DFT results

| compound | space group | system | lab value | theory | remark | result |
|---|---|---|---|---|---|---|
| peroxide defect (q = +2) formed by hole self-trapping in amorphous In-Zn oxide with In:Zn = 2:1 | - | within a few Å of an O site at EV, original Zn–O bond distances 1.90/1.91/1.98/2.11 Å | - | HSE06 (relaxed in HSE06) | a learned potential made the glass; not checked against measurements, and a related check on crystals missed; one site in one model | U_eff -1.33 eV |
| heavily tin-doped SiGe (F-43m, 1.5×10²¹ dopant atoms/cm³ on 6.25% of the germanium sites) | - | ordered alloy supercell, periodic charge-neutral doping, pristine r2SCAN lattice constants, SOC not included | - | DFT-r2SCAN | not checked against measurements | free carriers per dopant in the host bands 0.00 |
| a single Al adatom on Ti(0001) | - | - | - | DFT-PBEsol | the same calculation in r2SCAN+rVV10 missed its lab check on metal adatoms; the program warned about an electronic state | E_ads (vs. isolated atom, negative = bound) -3.920 eV |
| the reaction CH2CC* → CHCC* + H* on Ir(211) | - | - | - | rev-vdW-DF2 | - | carbon-hydrogen distance in the activated complex (bond being broken) 1.47 Å; ν‡ (magnitude of the imaginary frequency, fixed slab) 735 cm-1; q_ads(TS), net Bader charge -0.55 e; zero-point energy correction to the forward activation energy -0.17 eV |
| ScIr3B4 | No. 176 | cell and coordinates from the r²SCAN meta-GGA | - | DFT-PBEsol | - | (ρ₀λ)_a, constant mean free path 62.5 ×10⁻¹⁶ Ω m²; c-axis ρ₀λ figure of merit in the constant-mean-free-path approximation 40.9 ×10⁻¹⁶ Ω m²; ρλ product (constant mean free path, from the direction-averaged conductivity) 53.1 ×10⁻¹⁶ Ω m² |
| CHC on CO/Ru(0001) at a precoverage of 3.9 CO/nm² | - | 1.02 nm² of surface per periodic cell | - | rev-vdW-DF2 | this method missed its lab check on clean surfaces | reaction energy of formation from gaseous CH4 and gaseous H2 1.90 eV; change in adsorbate binding energy from the clean surface (positive = weakened, negative = strengthened) 0.06 eV |
| baddeleyite-type hafnium oxide | - | substitutional carbon impurity at the oxygen site, O site with CN = 3, charge q = +4, C off-site after optimization, akin to a close interstitial–vacancy pair, carrier scattering excluded, directional avg. | - | r²SCAN + T-matrix and Boltzmann transport | this method missed its lab check on dopants that give free carriers; the defect's scattering is probably a little low; the host's anharmonic force constants fit less well than usual | defect density required to reduce the lattice thermal conductivity by 10% at room temperature 2e+19 cm⁻³; defect density required to reduce the lattice thermal conductivity by 50% at room temperature 3e+20 cm⁻³ |
| Si(001)-2×1 surface without adsorbates | - | band of the scissor of BH2 bonded to two Ge (one mode per cell) at the reacting site after the step BH3(g) → BH2* + H* (at the two atoms of one dimer (bare Ge and bare Ge)), cell covering 2.4 square nanometres | - | r²SCAN+rVV10 | not checked against measurements; this method's intensities are noisy on Si and Ge, and weak ones by twofold or more; the product may have lower forms | per-cell infrared absorption intensity for light polarized normal to the surface 8.5 km/mol |
| C15 ZrMo2 | - | - | a = 7.548 Å (diffraction) | DFT-r2SCAN | - | lattice parameter a 7.594 Å |
| interstitial O segregated to the RuAl(110)/WC-structured TaN(0001) interface with Ta termination of the TaN | - | 1 solute per 1.51 nm², 6:10 surface unit cell match, twist angle 24.7°, TaN strain 1.6% and -0.5% | - | DFT-r2SCAN | this method missed its lab check; an idealized interface, with no sites tried inside the TaN; its electronic state is unsure; the host has moments that may be an artifact; the conductor would break within itself first | change in ideal work of separation per segregant atom, Rice-Wang thermodynamic model, segregant on the RuAl fracture surface (negative if embrittling) -0.60 eV; ΔW_sep/A, solute on the RuAl fracture surface -0.06 J/m2 |
| ZrAl | No. 63 | off-center Cl on the Al site | - | DFT-r2SCAN | - | relaxation volume V_rel calculated with a supercell of 192 lattice sites 2.0 Å3; d_min(defect–Zr) 2.44 Å; Cl defect-atom offset from the site center, Δr 0.83 Å |
| α-quartz silica | No. 154 | substitutional silver impurity at the silicon site | - | G0W0 from r²SCAN + r²SCAN relaxation energies | less sure for a partly filled d or f shell; the host's gap may be too narrow; not converged with the cell's size; not checked against measurements | (-1/0) level relative to the valence band maximum 3.92 eV |
| gaseous CHClBr2 | - | name: dibromochloromethane | - | ωB97X-D3(BJ) | - | angle Cl-C-H 108 ° |
| Al(C2H5)3Cl* → Al(C2H5)2Cl* + C2H5* on Al/Ir-terminated IrAl(110) | - | - | - | harmonic transition-state theory on RPBE//rev-vdW-DF2 | the barrier may be far too high, as the path may not begin at the reactant's lowest pose; the path may not begin at the reactant's pose; no saddle was found on the path | log10 of the reverse reaction rate per site in s⁻¹ at unit coverages and 300 °C 0.0 |
| gas-phase reaction Sn(iPr-amd)2 → Sn(iPr-amd) + iPr-amd | - | iPr-amd: N,N'-diisopropylacetamidinato | - | r²SCAN-D4//PBE0-D3(BJ) | not checked against measurements | bond dissociation enthalpy (BDE) at 298 K 280.8 kJ mol⁻¹ |
| a shorted capacitor of wurtzite Al0.67Sc0.33N (0001) between Pt(111) electrodes | - | 8 cation planes thick, ordered alloy with zigzag chains of the rarer cation, fcc Pt strained to fit the film, abrupt single-domain model, with 1/3 N removed and 1/3 O added for each outermost cation at its top interface | - | LDA on r²SCAN+rVV10 geometries | not checked against measurements | up-minus-down polarization difference in n-type SBH, averaged over both electrodes -0.45 eV; ΔE (Pup state minus P_down state) -0.07 J/m2 |